Computed values

Calculations on Ge4 Pb1 S2 Sn1 Te4 in Cm, #8 with sX-LDA yield a calculated E_g of 0.50 eV. With HSE06, we obtain for Au2 Cr1 In1 O4 in C2/m, #12 (remark: not the ground state) a maximum local spin moment of 2.909 μB. With TM, we obtain for C1 Ti1 V1 in P-3m1, #164 (2/2 SL) a N(E) within ~0.4 eV of E_F of 0.783 states/eV per atom. Calculations on Al1 Co1 Hf1 Ru1 in F-43m, #216 (lattice parameters set to HfRuIrAl values) with LAK yield a maximum local spin moment of 0.849 μB. With PBEsol, we obtain for NaGa4 in I4/mmm an atomic volume of 19.5 Å3/atom. Experimentally, NaGa4 (I4/mmm) has a volume of 20.17 Å³/atom (diffraction). Calculations on 4H-SnS2 (under biaxial strain of -1% in the (0001) plane) with r²SCAN+D3(BJ) yield a unit-cell edge length a of 3.622 Å, a unit cell dimension c of 11.99 Å, a theoretical density of 4.458 g/cm^3, a nearest-neighbor distance averaged over all atoms of 2.559 Å, a shortest S–neighbor distance in the first coordination shell of 2.558 Å and a longest S bond length in the first coordination shell of 2.559 Å. In the lab, unstrained SnS2 (berndtite-4H, P63mc) shows a = 3.65, c = 11.8 Å. In the lab, unstrained SnS2 (α) shows a density of 4.5 g/cm³. With BEEF-vdW, we obtain for Hg4 S3 Se3 Zn2 in P3m1, #156 (under biaxial strain of -2.25% in the (0001) plane) an atomic volume of 26.4 Å3/atom. Calculations on Al5 Co1 Mo1 in P4/mmm, #123 with r²SCAN+SOC yield a N(E) within ~0.2 eV of E_F of 0.437 states/eV per atom, a maximum local spin moment of 0.906 μB and a largest magnitude of the atomic orbital moment μ_L of 0.026 μB. With r2SCAN, we obtain for C2 Na1 S2 in C2/m, #12 a static k value of 7.6. Calculations on Cr1 Fe6 Mo2 Si3 in Immm, #71 with r2SCAN (remark: doubtful: it relaxed to a cell whose proportions differ from the given one's by over 8%) yield a lowest zone-centre optic mode frequency (negative when imaginary) of -192.3 cm⁻¹. With PBE0, we obtain for cubic MnZrF6 (under biaxial strain of +0.5% in the (001) plane) a maximum local spin moment of 4.484 μB, an E_strain of 0.489 meV/atom and an average in-plane normal stress (+ tensile, − compressive) of 0.880 GPa. With mBJ, we obtain for wurtzite GaAs (shear strain of +4.5% between the [0001] and [11-20] directions) a calculated E_g of 1.37 eV. When unstrained GaAs (phase not stated) is measured, the band gap is 1.42 eV (crystalline material). With HSE06+D3(BJ), we obtain for Ga3 Ge3 S2 Sb3 Se1 in P31m, #157 ([11-20] axis strained uniaxially by -2%) (remark: without LO-TO splitting) a maximum zone-center phonon frequency (no LO-TO splitting) of 317 cm⁻¹. Calculations on Cd1 I6 Pb2 in P-31m, #162 (under biaxial strain of -1.5% in the (0001) plane) with PET-OMAD-S+D3(BJ) (machine-learned potential) (remark: without LO-TO splitting) yield a maximum zone-center phonon frequency (no LO-TO splitting) of 128 cm⁻¹. With r²SCAN+rVV10, we obtain for Cu1 Ru1 Sc1 Zr1 in P4mm, #99 a formation energy per atom of -0.45 eV atom⁻¹. Calculations on Ge1 Li1 Os1 V1 in F-43m, #216 with PBEsol yield a lowest zone-centre optic mode frequency (negative when imaginary) of 205.4 cm⁻¹.